First-principles data

| Formula | Symmetry | Case | Functional | Computed smallest direct gap [eV] | expt. |
|---|---|---|---|---|---|
| epsilon-InSe | - | +2.4% strain applied along the [11$\bar{2}$0] axis | HSE12s | 1.076 | unstrained InSe (P-6m2): band gap 1.31 eV (4 K, near-band-edge photoluminescence peak) |
| indium gallium aluminum phosphide In$_2$GaAlP$_4$ | #160 | - | PBE0 | 2.383 | - |